Ir8Li3MgGe4 (I4/mmm) / r²SCAN / average volume per atom 13 A^3/atom
MnAu2Ga (#225) / OFR2 / average volume per atom 16 A^3/atom
Ni2AuAgIn4 (#10) / GGA-PBEsol / average volume per atom 19 A^3/atom
SnGeO4 (Cmmm), +1.2% biaxial strain in the (100) plane / rigid-ion Morse (force field) / average volume per atom 11 A^3/atom
GeIn4STe6 (#164), under biaxial strain of -1% in the (0001) plane / r2SCAN+rVV10 / average volume per atom 29 A^3/atom
NiAs-type IrSn, under biaxial strain of -0.75% in the (11-20) plane / PET-OMAD-S (machine-learned potential) / average volume per atom 19 A^3/atom [experiment: unstrained IrSn (P63/mmc): volume = 19.05 Å³/atom (diffraction)]
Au2AgPd7Sn2 (#8) / r²SCAN / average volume per atom 16 A^3/atom
Mn6WFe (#38) / GGA-PBEsol (remark: doubtful) / average volume per atom 11 A^3/atom
Ti2Mn2Co2AlGe (#115) / r²SCAN (remark: doubtful) / average volume per atom 13 A^3/atom
Zr2SnSSe5 (#8) / SCAN+rVV10 / average volume per atom 26 A^3/atom
VPd2Au (#166) / HSE / average volume per atom 15 A^3/atom
MgCrSi4O10 (#130) / HISS / average volume per atom 12 A^3/atom